Calculated properties

According to DFT (r2SCAN), Ba2Co2RhAuB4 (C222) has a computed band gap of 0.00 eV.
According to rSCAN, ScNiBi (F-43m) (on the lattice of YNiBi) has a computed band gap of 0.23 eV.
At the HISS+SOC level, rhombohedral Ge5S4Se (R-3m) shows a computed band gap of 0.31 eV.
At the DFT (r2SCAN) level, monoclinic Pb2CdSnSe4 (P2/m) shows a computed band gap of 0.00 eV.
According to evGW0@PBEsol, 2H-tungsten telluride has a computed band gap of 1.17 eV. In experiments on WTe2 (Pmn21), the band gap is 0.07 eV (nanostructure, 1 layer, micro-focus laser ARPES at 30-40 K).
At the hybrid DFT (HSE06) level, tetragonal LiRh2NiC (P4/mmm) (using the MgRh2NiC cell parameters) shows a computed band gap of 0.00 eV.
At the HSEsol level, monoclinic ScInSb2Se6 (Pm) shows a computed band gap of 0.43 eV.
At the BLYP level, CdZn3Te4 (P-43m) shows a computed band gap of 0.54 eV.
At the DFT-PBEsol level, orthorhombic Be4Te3Se (Amm2) (+3% (010) biaxial strain) shows a computed band gap of 1.48 eV.
According to optB88-vdW, monoclinic Ni4TeS3 (Pm) ([100] axis strained uniaxially by +1.5%) has a computed band gap of 0.00 eV.
At the hybrid DFT (HSE06) level, monoclinic K2BaCd2O4 (C2/m) shows a computed band gap of 2.75 eV.
At the B3LYP+SOC level, trigonal HgMg3Se3Te (P3m1) (+1.2% (11-20) biaxial strain) shows a computed band gap of 1.12 eV.
According to hybrid DFT (HSE06), YPdSn (P-62m) has a computed band gap of 0.00 eV.
According to DFT (LDA), tetragonal Sc3Ti3Ru2Al4 (I4/mmm) has a computed band gap of 0.00 eV.
According to hybrid DFT (HSE06), orthorhombic Y2CuAgSn (Amm2) has a computed band gap of 0.00 eV.
According to DFT-PBEsol, Ti2GaP (Cmcm) has a computed band gap of 0.00 eV.
According to HISS, tetragonal SrAg2GaSi (I4mm) has a computed band gap of 0.00 eV.
At the HSEsol level, monoclinic Sr2MnCdO2Se2 (Cm) shows a computed band gap of 2.53 eV.
At the DD-RSH-CAM level, monoclinic WSeTe (Pm) shows a computed band gap of 1.44 eV.
At the r2SCAN0 level, monoclinic TlCu3S2 (C2/m) shows a computed band gap of 2.01 eV.
At the PBEsol+DMFT level, Co4Si (I4/m) (-1% uniaxial strain along [001]) shows a computed band gap of 0.00 eV.
At the DSH level, tetragonal NaLiAg2HfS4 (P-42m) (+1% (001) biaxial strain) shows a computed band gap of 3.78 eV.
At the DFT (LDA) level, TiVAlN (P-6m2) shows a computed band gap of 0.00 eV.
At the AM05 level, tetragonal GaAl2BN4 (I-4) (-3% (001) biaxial strain) shows a computed band gap of 3.20 eV.